- A15 Mo3Si in Pm-3n, +3% biaxial strain in the (001) plane: DFT-r2SCAN volume 15.3 A^3/atom [observed: unstrained Mo3Si (Pm-3n): volume = 14.58 Å³/atom (diffraction)]
- ordered ZnSiAs1.5P0.5 in C2, No. 5: DFT-r2SCAN volume 20.8 A^3/atom